Computed values

alpha-caesium lead iodide
functional: MACE-MPA-0 (machine-learned potential)
volume: 52.7 Å³/atom
observed: CsPbI3 (Pnma): volume = 47.46 Å³/atom (295 K, diffraction)

MnBi2Te4 (space group R-3m)
functional: TPSS
magnetic moment: 0.71 μB/atom

NbSnS4 (space group P-3m1)
functional: DFT (LDA)
density of states within about 0.4 eV of the Fermi level: 0.310 states/eV per atom

Zr2S3Se (space group P3m1), neutral Se-on-S antisite (site 3 of 3), 24-atom cell
functional: PBE+D3(BJ)
density of states within about 0.4 eV of the Fermi level: 0.229 states/eV per atom

Ba4Zr3SnP4Cl4, sheet
functional: DFT-PBE
remark: doubtful
work function: 3.46 eV

tetragonal MoO6W (space group P4/n, no. 85), neutral Mo antisite on the W site (Mo(W)), 32-atom host supercell, chemical potentials taken from the elemental phases
functional: SCAN
remark: doubtful: it includes the strain energy of another functional's geometry
formation energy: 0.67 eV

hexagonal chromium monoselenide (space group P63/mmc, no. 194)
functional: DFT-PBEsol
remark: not the ground state
volume: 16.9 Å³/atom
observed: volume = 17.69 Å³/atom (diffraction)

tetragonal AgCuSn (space group I4/mmm, no. 139)
functional: DFT-PBEsol
lattice constant a: 3.977 Å
lattice constant c: 13.25 Å
density: 9.196 g/cm³
mean distance to the nearest neighbour: 2.613 Å
shortest distance between two atoms: 2.578 Å

monoclinic BrPZn2 (space group P2, no. 3)
functional: SevenNet-l3i5 (machine-learned potential)
volume: 22.5 Å³/atom

triclinic GeSi (space group P1, no. 1), neutral H interstitial (H(i)), 36-atom supercell
functional: DFT (LDA)
calculated gap between filled and empty levels: 0.000 eV

cubic As4B3Ga (space group P-43m, no. 215)
functional: DFT-PBEsol
formation energy: 0.08 eV/atom

cubic Cd4Cl12KRb3 (space group Im-3m, no. 229)
functional: RPBE
remark: doubtful: it includes the strain energy of another functional's geometry
energy of mixing from RbCdCl3 and KCdCl3 in the Pm-3m structure: 0.032 meV/atom